First-principles data

When yttrium platinum borocarbide (YPt2B2C) (space group No. 139) is calculated with DFT (r2SCAN), the volume is 13 Å³/atom. We ran DFT (r2SCAN) on Bi2Si3O9 (space group No. 176) and found that its volume is 14 Å³/atom. We ran DFT (r2SCAN) on a randomly mixed alloy of Ba3NbAsO8 (space group No. 166) and found that its volume is 17 Å³/atom. When a randomly mixed alloy of LuxSc1−xVO4 (x = 0.625) (space group No. 141) is calculated with DFT (r2SCAN), the volume is 12 Å³/atom. When a randomly mixed alloy of MoxCr1−xP4 (x = 0.25) (space group No. 15) is calculated with DFT (r2SCAN), the volume is 16 Å³/atom. We ran r²SCAN+U on CoSb2O6 (space group P42/mnm) and found that its volume is 11 Å³/atom. Measurements on it find a volume of 11.14 Å³/atom (diffraction). When a randomly mixed alloy of InxGa1−xN (x = 0.5) (space group No. 186) is calculated with DFT (r2SCAN), the volume is 13 Å³/atom. We ran r²SCAN+rVV10 on a randomly mixed alloy of SnxMo1−xS2 (x = 0.952) (space group No. 164) and found that its volume is 23 Å³/atom.